Computed values

BaMg₂P₂ in P3̄m1 was studied in GGA-PBE, where its calculated band-gap energy equals 1.2 eV.
HfF2 in I4/mmm was studied in SCAN (remark: doubtful: it includes the strain energy of another functional's geometry), where its ΔH_f equals -2.4 eV/atom.
Within PET-MAD-S 1.6 (machine-learned potential), D022 TiAl₃ (+1.6% uniaxial deformation along [001]) is found to have a strain-induced change in total energy of 2.308 meV per atom and a uniaxial stress (+ tensile, − compressive) of 2.987 GPa.
Within PBEsol on HSE06 bands + spin-orbit coupling, wurtzite ZnS in P6₃mc is found to have a one-third of the trace of the electron mobility tensor at room temperature of 457.6 cm²/Vs, a 300 K electron mobility parallel to the basal plane of 451.1 cm²/Vs, an electron mobility along the c axis at room temperature of 470.5 cm²/Vs, a μ_n (∥ strain plane, avg., 300 K) of 451.1 cm²/Vs, an electron mobility μ_e normal to the strain plane at room temperature of 470.5 cm²/Vs and a μ_p at room temperature (isotropic average) of 40.90 cm²/Vs. In the lab, ZnS (phase not stated) shows an electron mobility of 165 cm²/(V s) (300 K, undoped) and a hole mobility of 10 cm²/(V s) (single crystal, 300 K). In the lab, ZnS (wurtzite, P63mc) shows an electron mobility of 165 cm²/(V s) (along c, drift mobility). In the lab, ZnS (α, wurtzite, P63mc) shows an electron mobility of 165 cm²/(V s) (in the basal plane).
Within GGA-PBEsol, TaWGe4 in P4/mmm is found to have a ρλ figure of merit for basal-plane transport of 15.34 10⁻¹⁶ Ω m², a ρ_0λ along c of 39.05 10⁻¹⁶ Ω m², an isotropic Poisson ratio (VRH) of 0.190, a polycrystalline P-wave velocity of 5.553 km/s, a shear sound speed (polycrystalline) of 3.436 km/s and a Debye temperature from elastic wave velocities of 453.9 K.
Within GW (G0W0@PBE), NaCl-type LiI is found to have a calculated band-gap energy of 6.0 eV. Experiment gives LiI (Fm-3m) a band gap of 6.1 eV (rock salt, mostly low-temperature values).
B₂NAs in P4̄m2 was studied in r²SCAN, where its volume per atom equals 10 Å3/atom.
Nowotny–Juza LiZnN ((111)-plane biaxial strain: +3%) was studied in GW (G0W0@PBEsol) (remark: doubtful: a single step from semilocal orbitals may not be sound here), where its calculated smallest direct gap equals 1.093 eV. Experimentally, unstrained LiZnN (F-43m) has a band gap of 1.98 eV (photoacoustic spectroscopy).